- orthorhombic ordered Ta₀.₅Nb₀.₅VO₅ (No. 38): DFT (r2SCAN) (remark: without LO-TO splitting) top optical phonon 998 cm⁻¹
- delafossite GaCuO₂ (No. 166): DFT (PBEsol) (remark: without LO-TO splitting) top optical phonon 705 cm⁻¹ [experimental value: highest zone-centre phonon 729 cm⁻¹ (rhombohedral delafossite, Raman spectroscopy)]
- trigonal ordered Sn₀.₀₆₂₅Ge₀.₇₅Si₀.₁₈₇₅ (No. 156), -1.5% biaxial strain in the (0001) plane: DFT (PBEsol) lowest optical phonon at the zone centre (negative if imaginary) 30.42 cm⁻¹
- hexagonal Nb₄B₂SnO (No. 187): DFT (r2SCAN) density 7.726 g/cm³, mean distance to the nearest neighbour 2.340 Å, lattice constant a 3.234 Å, lattice constant c 12.53 Å, mean distance from the O site to its 6 nearest neighbours 2.399 Å
- orthorhombic NiAs₂ (No. 58), on the lattice of NiP2: DFT (r2SCAN) mean distance to the nearest neighbour 2.206 Å, mean distance from the As site to its 4 nearest neighbours 2.266 Å
- orthorhombic Zn₂GeO₄ (No. 36): DFT (r2SCAN) energy of formation -1.62 eV per atom
- monoclinic VAlO₄ (No. 13): PET-OMat-S (machine-learned potential) (remark: without LO-TO splitting) top optical phonon 812 cm⁻¹
- YCuIn3 (I4mm): PET-MAD-S 1.6 (machine-learned potential) (remark: without LO-TO splitting) top optical phonon 248 cm⁻¹
- K5CuO2Te (P4/mmm): DFT (r2SCAN) (remark: without LO-TO splitting) top optical phonon 636 cm⁻¹
- Pb4HgSTe4 (R3m): hybrid DFT (HSE06) calculated band gap 0.51 eV
- orthorhombic LuSi (No. 63), on the lattice of ScSi: hybrid DFT (HSE06) calculated band gap 0.00 eV [experimental value: unstrained LuSi (Cmcm): band gap 0 eV (metallic, no gap)]
- orthorhombic Ti₃WN₄ (No. 35), on the lattice of WMo3N4: DFT (PBEsol) mean distance to the nearest neighbour 2.138 Å, mean distance from the Ti site to its 6 nearest neighbours 2.174 Å
- Rb2CaCl2I2 (I4/mmm), -1% biaxial strain in the (001) plane: DFT (PBEsol) calculated smallest direct gap 4.143 eV
- L21 AlCu₂Mn: DFT (PBEsol) calculated band gap 0.00 eV [experimental value: band gap 0 eV (Heusler, metallic, no gap)]
- monoclinic BiSb₃Te₆ (No. 6): r²SCAN+D4 hole mass (harmonic mean over directions) 0.132 m_e, energy of mixing from Sb2Te3 and Bi2Te3 in the R-3m structure 1.675 meV/atom
- D022 Ni₃Mo: MACE-MPA-0 (machine-learned potential) elastic constant C44 136.8 GPa, Poisson's ratio (Hill average) 0.319, longitudinal speed of sound in a polycrystal 6.470 km/s, transverse speed of sound in a polycrystal 3.334 km/s, elastic Debye temperature 485.4 K
- monoclinic ordered RhAsTe₀.₇₅S₀.₂₅ (No. 8): HISS (remark: doubtful) calculated smallest direct gap 0.492 eV
- cubic Ag₃Pt (No. 221), +1% uniaxial strain along [001]: DFT (PBEsol) lowest optical phonon at the zone centre (negative if imaginary) 115.8 cm⁻¹
- tetragonal PtRu (No. 123): DFT (r2SCAN) lattice constant a 2.715 Å, lattice constant c 3.893 Å, density 17.13 g/cm³, mean distance to the nearest neighbour 2.715 Å
- hexagonal PdKCsGe₂ (No. 187), +2% biaxial strain in the (10-10) plane, other dimensions held: B3LYP (remark: without LO-TO splitting) top optical phonon 357 cm⁻¹
- trigonal PbLi₂F₆ (No. 162): PET-MAD-S 1.6 (machine-learned potential) volume 11.3 Å³ per atom
- In3GaP3As (Amm2), +3% biaxial strain in the (001) plane: hybrid DFT (HSE06) volume 25.7 Å³ per atom
- B1 CaO, +1.6% biaxial strain in the (111) plane: DFT (r2SCAN) lowest optical phonon at the zone centre (negative if imaginary) 265.7 cm⁻¹, mean electronic relative permittivity 3.515, long-wavelength refractive index (mean over directions) 1.875, birefringence (extraordinary less ordinary index) -0.011 [experimental value: unstrained CaO (Fm-3m): electronic permittivity 3.28 (square of refractive index, labelled sodium D line), refractive index 1.837 (at 600 nm)]
- ilmenite-type MgGeO₃: optPBE-vdW volume 10.1 Å³ per atom [experimental value: volume 9.67 Å³/atom (diffraction)]
- Ba3B2Ti3O12 (P-62m), -0.8% biaxial strain in the (0001) plane: HISS calculated band gap 4.45 eV
- tetragonal HgAuCuSiSe₄ (No. 82): PET-OMat-S (machine-learned potential) bulk modulus 56 GPa
- trigonal NbCu₂As₂ (No. 164): SG4 lowest optical phonon at the zone centre (negative if imaginary) 99.65 cm⁻¹
- rhombohedral ordered In₀.₇₅Ga₀.₂₅P₀.₂₅Sb₀.₇₅ (No. 160), at 0.5 GPa: DFT (r2SCAN) density of states within about 0.2 eV of the Fermi level 0.030 states/eV per atom
- trigonal InLiTe₂ (No. 164), at 6 GPa: hybrid DFT (HSE06) calculated band gap 0.67 eV [experimental value: InLiTe2 (chalcopyrite, I-42d) at ambient pressure: band gap 1.46 eV]
- tetragonal Ca₂Ba₂As₂O (No. 139): SevenNet-0 (machine-learned potential) lowest optical phonon at the zone centre (negative if imaginary) 53.16 cm⁻¹
- trigonal ordered In₀.₅Ga₀.₅As₀.₇₅Sb₀.₂₅ (No. 156), at 1 GPa: GFN1-xTB (tight binding) (remark: without LO-TO splitting) top optical phonon 255 cm⁻¹
- trigonal AlGaBAs₃ (No. 156): SevenNet-0 (machine-learned potential) elastic constant C44 29.55 GPa, Poisson's ratio (Hill average) 0.303, Vickers hardness (empirical estimate) 4.906 GPa, longitudinal speed of sound in a polycrystal 5.005 km/s, transverse speed of sound in a polycrystal 2.658 km/s, elastic Debye temperature 325.8 K